Experiment gives unstrained CdSe (P63mc) a volume of 28.05 Å³/atom (diffraction).
Q: What does PBEsol give for wurtzite CdSe (+0.75% [11-20] uniaxial strain)?
A: The V/N is 28.2 Å3/atom.